DFT results

BiNaPb2Se4 (space group C2/m) / HSE06 with spin-orbit coupling / computed band gap 0.4 eV
LiMg2InTe4 (space group Pmn21), no spin / r2SCAN+rVV10 / computed band gap 2.2 eV
NiAu2F12 (space group R-3) / r2SCAN+rVV10 / computed band gap 1.8 eV
F6MgO6Rb4W2 (space group R-3m) / HSE / computed band gap 5.5 eV
Ni3Sr2 (space group R-3m) / r²SCAN / computed band gap 0.0 eV
Cu15KS16Si8Te16Zn8 (space group P1), spin polarisation off / r2SCANh / computed band gap 1.7 eV
AlBeCuMgS4 (space group I-4) / HSE / computed band gap 3.5 eV
Ba3O32P8PdV4 (space group P1) / HSE / computed band gap 2.6 eV
Sr-åkermanite (MgO7Si2Sr2) (space group P-42_1m) / HSE / computed band gap 6.3 eV; vs experiment: optical gap 7.0 eV (roughly, between 10 K and room temperature, from the excitation spectra of Eu²⁺)
AlF3 (space group Pmmn) / HSE / computed band gap 10.2 eV; vs experiment: AlF3 (R-3c): band gap 11.0 eV (approximate value)
Mg3O12S2Se (space group Pnma) / r²SCAN / computed band gap 4.9 eV
Fe2O5Y (space group Pbam) / r2SCANh / computed band gap 2.1 eV
Lu2Se4Sr (space group Pnma) / HSE / computed band gap 2.2 eV
K2MgS4Si (space group I-42m) / r2SCAN+rVV10 / computed band gap 4.2 eV
F12LiMg4Rh (space group Cmm2) / r²SCAN / computed band gap 1.4 eV
FIPb (space group P4/nmm) / vdW-DF3-opt2 / computed band gap 1.7 eV
Be3MgTe4 (space group P6_3mc) / HSE / computed band gap 3.0 eV
orthorhombic Ba2SiO4 (space group Pnma) / DD-r2SCANH with spin-orbit coupling / computed band gap 8.0 eV
C2MgN4Zn (space group I2_12_12_1) / HSE / computed band gap 5.1 eV
F3H2NZn2 (space group Pmn2_1) / HSE / computed band gap 5.2 eV
Ag3HgRu4O12 (space group C2/m) / r²SCAN / computed band gap 0.0 eV
Ge5P6TeZn4 (space group F-43m) / r²SCAN / computed band gap 0.1 eV
As2Mo2O12Sr (space group P2_1/c) / HSE / computed band gap 4.3 eV
Al2Cs3F6H3 (space group R-3c) / HSE / computed band gap 6.6 eV